CePt2 [Fd-3m] by r²SCAN+rVV10 => Ce spin moment 0.99 Bohr magnetons
cerium nickel carbide (CeNiC₂) [Amm2] by r2SCAN => Ce spin moment 0.76 Bohr magnetons [experimental value: ordered moment = 0.25 μB (orthorhombic CeNiC2 type, for Ce, neutron diffraction)]
skutterudite CeRu₄Sb₁₂ by BLYP => Ce spin moment 0.82 Bohr magnetons
zircon-type CeVO₄ by r²SCANh => Ce spin moment 0.94 Bohr magnetons
CeRhAs [Pnma] by r²SCAN+D4 => Ce spin moment 0.32 Bohr magnetons
filled skutterudite CeFe₄P₁₂ by PBE0 => Ce spin moment 0.82 Bohr magnetons
Ce₃Ga₃Ge₂O₁₀S₃ [P6̄2c] by B3LYP => Ce spin moment 0.94 Bohr magnetons
cerium copper silicide (CeCu₂Si₂) [I4/mmm] by HSE06+D3 => Ce spin moment 0.95 Bohr magnetons [experimental value: ordered moment = 0.1 μB (ThCr2Si2 type, for Ce, incommensurate spin-density-wave order, neutron diffraction)]
cerium boride (CeB₆) [Pm3̄m] by r²SCANh => Ce spin moment 1.05 Bohr magnetons [experimental value: ordered moment = 0.7 μB (CaB6 type, for Ce, 1.3 K)]
hexagonal Ce₂O₃ by LAK => Ce spin moment 0.92 Bohr magnetons
CeB4 [P4/mbm] by vdW-DF-cx => Ce spin moment 0.00 Bohr magnetons
CeIn₃ intermetallic [Pm3̄m] by RPBE => Ce spin moment 0.85 Bohr magnetons [experimental value: ordered moment = 0.65 μB (AuCu3 type, for Ce)]
CeCoIn₅ intermetallic [P4/mmm] by PBEsol => Ce spin moment 0.60 Bohr magnetons, Co spin moment 0.00 Bohr magnetons
CeSn₃ intermetallic [Pm3̄m] by AM05 => Ce spin moment 0.00 Bohr magnetons
rocksalt CeN by LDA => Ce spin moment 0.00 Bohr magnetons